KRhTe₂ [No. 164], (101̄0) surface, 14.1 Å thick film | r2SCAN+D3(BJ) | EA: 3.72 eV
MgPbSe₂ [No. 12], phosphorus atom occupying a selenium lattice site (next to 3 Mg and 3 Pb), 1-in-16 replacement | vdW-DF3-opt1 (remark: doubtful: it includes the strain energy of another functional's geometry) | substitution energy: 1.82 eV
MgY₂Au [No. 123], (110) surface, 7.8 Å thick film | DFT (PBEsol) | calculated band-gap energy: 0.00 eV
ordered Ga₀.₄Al₀.₆ [No. 166] | HSE06 hybrid DFT | average DOS within approximately ±0.4 eV of the Fermi level: 0.331 states/eV per atom
orthorhombic YVO₃, selenium atom occupying an oxygen lattice site (5-fold site), 1-in-24 replacement | B3PW91 (remark: doubtful) | calculated widest DOS gap near the Fermi level EF: 2.414 eV | calculated occupied-unoccupied gap: 2.414 eV | M_tot per cell: 12 μ_B | largest local spin magnetic moment μ_spin: 1.848 μ_B; vs experiment: undoped YVO3 (perovskite, Pnma): band gap = 1.7 eV (single crystal, RIXS at O K edge)
Ba₂CN₂I₂ [No. 12], (010) surface, 7.1 Å thick film | DFT (PBEsol) | surface formation energy: 0.27 J m-2
L12 Ni₃Ge, (311) surface, 4.3 Å thick film | WC | average DOS within approximately ±0.2 eV of the Fermi level: 1.098 states/eV per atom
Ca₃Pd₄Sn₂ [No. 12], silicon atom occupying a tin lattice site, 1-in-8 replacement | HSE06 hybrid DFT (remark: doubtful) | average DOS within approximately ±0.4 eV of the Fermi level: 0.353 states/eV per atom
zinc-blende ZnS | DFT-LDA | bulk modulus B: 85 GPa; vs experiment: bulk modulus = 76.9 GPa (sphalerite)
BaZn2Ga6 [P4/mmm], Li substituting for Ga (10-fold site), 1 in 24 | r2SCAN meta-GGA | substitution energy: -0.94 eV
Sc3Te2Se2 [P-1], Ga substituting for Sc (next to 3 Se and 3 Te), 1 in 12 | SG4 | average DOS within approximately ±0.4 eV of the Fermi level: 0.314 states/eV per atom
IrCo₂NiGa₄ [No. 166], (101̄0) surface, 5.9 Å thick film | r2SCAN+rVV10 | average DOS within approximately ±0.2 eV of the Fermi level: 0.443 states/eV per atom | degree of spin polarisation around EF: 1.99 % | largest local spin magnetic moment μ_spin: 1.829 μ_B
SrCa2Ga2 [P4/mbm] | MACE-MPA-0 (machine-learned potential) (remark: doubtful: it relaxed to a cell whose proportions differ from the given one's by over 8%) | lowest zone-centre optic mode frequency (negative when imaginary): 51.00 cm^-1
ordered Mg₀.₄Cd₀.₄Zn₀.₂S [No. 8], (010) surface, 4.0 Å thick film | SevenNet-l3i5 (machine-learned potential) | surface formation energy: 0.38 J m-2
Mn₂VS₄ [No. 12], (001) surface, 5.2 Å thick film | r2SCAN meta-GGA (remark: doubtful) | vacuum work function: 5.59 eV
pentatantalum trisilicide (Ta₅Si₃) [No. 69], platinum atom occupying a tantalum lattice site (site 1 of 3), 1-in-20 replacement | r2SCAN meta-GGA | substitution energy: 0.76 eV
Ni3Sn [P63/mmc], Bi substituting for Sn, 1 in 6 | revTPSS (remark: doubtful: the average over energy may be far from the value at the Fermi level itself, and can even change the other way) | average DOS within approximately ±0.4 eV of the Fermi level: 0.826 states/eV per atom
Pd3In [P63/mmc], (0001) surface, 11.3 Å film | HSE06 hybrid DFT (remark: doubtful) | average DOS within approximately ±0.2 eV of the Fermi level: 0.286 states/eV per atom
Mo₂RhNi [No. 47], (110) surface, 6.6 Å thick film | DFT-LDA | average DOS within approximately ±0.2 eV of the Fermi level: 1.175 states/eV per atom
Y₆NiGe₂ [No. 189] | MACE-MPA-0 (machine-learned potential) | formation energy from the elements: -0.53 eV per atom
SiBi₄Te₇ [No. 164], tin atom occupying a bismuth lattice site (site 1 of 2), 1-in-16 replacement | rVV10 | calculated widest DOS gap near the Fermi level EF: 0.277 eV | calculated occupied-unoccupied gap: 0.000 eV
LaTaO4 [Cmc21], Rh substituting for Ta, 1 in 4 | DFT (PBEsol) | substitution energy: 8.80 eV
LaAl₄ [No. 139], neutral boron interstitial, 25-atom simulation cell, La-rich chemical potentials | r2SCAN+rVV10 | E_f: 1.87 eV
tricobalt boride (Co₃B) [No. 121] | HSE06 hybrid DFT | average DOS within approximately ±0.4 eV of the Fermi level: 0.179 states/eV per atom | degree of spin polarisation around EF: 4.14 % | largest local spin magnetic moment μ_spin: 1.926 μ_B; vs experiment: Co3B (Pnma): ordered moment = 1.116 μB (for Co, saturation magnetization)
MgPtAs [No. 216], (110) surface, 8.6 Å thick film | r2SCAN meta-GGA | average nearest-neighbor distance ⟨dNN⟩: 2.515 Å | extent of the slab's atomic coordinates along the surface normal: 6.503 Å | smallest interatomic separation: 2.451 Å
GeAl₂O₄ [No. 40], neutral germanium vacancy, 42-atom simulation cell | DFT (PBEsol) | M_tot per cell: 0.000 μ_B | largest local spin magnetic moment μ_spin: 0.169 μ_B
SrAuSbTe₃ [No. 11], germanium atom occupying an antimony lattice site, 1-in-4 replacement | HSE06 hybrid DFT | calculated widest DOS gap near the Fermi level EF: 0.898 eV | calculated occupied-unoccupied gap: 0.000 eV
LaAuO₃ [No. 11], neutral copper interstitial, 30-atom simulation cell | HSE06 hybrid DFT | largest atomic shift in the host crystal: 0.466 Å
Mn₅Co [No. 189] | vdW-DF3-opt2 | average DOS within approximately ±0.2 eV of the Fermi level: 1.229 states/eV per atom
V₇Rh [No. 229], platinum atom occupying a rhodium lattice site, 1-in-4 replacement | DFT (PBEsol) | substitution energy: -0.42 eV
CsCl-type RhIn [Pm-3m], Sb substituting for Rh, 1 in 16 | r2SCAN meta-GGA | average DOS within approximately ±0.4 eV of the Fermi level: 0.485 states/eV per atom
Hf2NiC [Cmcm], (001) surface, 10.1 Å film | r2SCAN meta-GGA | vacuum work function: 3.70 eV